Calculations on ordered GaSe0.2S0.8 in Immm, no. 71 with DFT-HSE06 yield a calculated energy band gap of 0.0 eV.
With DFT (LDA), we obtain for BaSbAsO6 in P-31m a calculated energy band gap of 2.8 eV.
Calculations on InSH in P-6m2, no. 187 (keeping the ScSH lattice) with DFT-HSE06 yield a calculated energy band gap of 0.0 eV.
Calculations on C9H8ClNO3 in P-1, no. 2 (pressure: 6 GPa) with DD-RSH-CAM yield a calculated energy band gap of 5.3 eV.
With HSE12s, we obtain for Ir4YMg in F-43m, no. 216 a calculated energy band gap of 0.0 eV.
In experiments on Al0.5In0.5N (alloy, wurtzite, P63mc), the optical gap is 2.56 eV (film, sputtered on sapphire, degenerate n-type 10^20-10^21 cm-3, Burstein-Moss shifted). With OFR2, we obtain for InAlN2 in P-3m1 a calculated energy band gap of 1.1 eV.
With PBEsol+DMFT, we obtain for Ni3Pd2Fe3Mn2 in P4/mmm, no. 123 a calculated energy band gap of 0.0 eV.
With DFT-PBEsol, we obtain for In3Ba7O2 in Cmmm, no. 65 a calculated energy band gap of 0.0 eV.
With DFT-HSE06, we obtain for PbMn2Cl6 in P-31m (-1% uniaxial strain along [0001]) a calculated energy band gap of 4.2 eV.
Calculations on PtNiCs4Se4 in Cm, no. 8 with evGW0@PBEsol yield a calculated energy band gap of 1.8 eV.
Calculations on Sn5SiGe6 in P3m1, no. 156 with AM05 yield a calculated energy band gap of 0.0 eV.
Calculations on Sc2Sb2S3Te3 in P2/m, no. 10 with optB88-vdW yield a calculated energy band gap of 0.0 eV.
Calculations on Al3NiCoIrZr3 in P-6, no. 174 ((0001) biaxial strain, ε = +3.6%) with DFT-HSE06 yield a calculated energy band gap of 0.0 eV.
Calculations on AgLaPbS2Se in Cmcm, no. 63 with evGW@r2SCAN yield a calculated energy band gap of 2.5 eV.
With DFT-PBEsol, we obtain for K4Cd4As2BiSb in I4mm, no. 107 (under biaxial strain of -3.6% in the (110) plane, other dimensions fixed) a calculated energy band gap of 0.0 eV.
With DFT-HSE06, we obtain for BiCoRh2 in I4/mmm, no. 139 (120° spin spiral) a calculated energy band gap of 0.0 eV.
Calculations on AgBaSeF in P4/nmm, no. 129 with DFT (LDA) yield a calculated energy band gap of 1.2 eV.
With DFT-r2SCAN, we obtain for Co7Ta2 in C2/m, no. 12 a calculated energy band gap of 0.0 eV.
With DFT-r2SCAN, we obtain for CoB2PbO6 in R-3 (remark: doubtful) a calculated energy band gap of 0.4 eV.
Calculations on Pb4Mg3S7 in R-3m, no. 166 (sheared by +1.5% between the [1-100] and [0001] axes) with DFT-HSE06 yield a calculated energy band gap of 0.4 eV.
Calculations on InSbTe2 in C2/m with WC+SOC yield a calculated energy band gap of 0.2 eV.
With B3LYP, we obtain for MgZnHg2Te4 in I-42m a calculated energy band gap of 1.2 eV.
Calculations on LaSrAsSe in R3m, no. 160 with DFT-HSE06 yield a calculated energy band gap of 1.4 eV.
With DFT-HSE06, we obtain for Hf5ZrSe3 in R3 a calculated energy band gap of 0.0 eV.
Calculations on MgTaCo2 in Fm-3m (on the lattice of MgTaIr2) with MN12-SX yield a calculated energy band gap of 0.0 eV.
With SG4, we obtain for BiBa2KO5 in Immm, no. 71 (under biaxial strain of -1.5% in the (010) plane, other dimensions fixed) a calculated energy band gap of 1.7 eV.
Calculations on ZnAuAgGeTe4 in I-4, no. 82 with DFT-HSE06 yield a calculated energy band gap of 0.0 eV.
Calculations on AuLaO2 in Pnnm, no. 58 with DD-RSH-CAM yield a calculated energy band gap of 4.0 eV.
Calculations on Ti4InC2O in P-6m2 with DFT-HSE06 yield a calculated energy band gap of 0.0 eV.
With HSE12, we obtain for SnGeSSe3 in P2_1/m, no. 11 a calculated energy band gap of 1.2 eV.
In experiments on PbSnO3 (Fd-3m) at ambient pressure, the band gap is 2.8 eV (powder, UV-vis diffuse reflectance). With HISS, we obtain for pyrochlore lead metastannate (pressure: 2 GPa) a calculated energy band gap of 0.0 eV.
With DFT (LDA), we obtain for PbScSe3 in Cmc2_1, no. 36 a calculated energy band gap of 0.0 eV.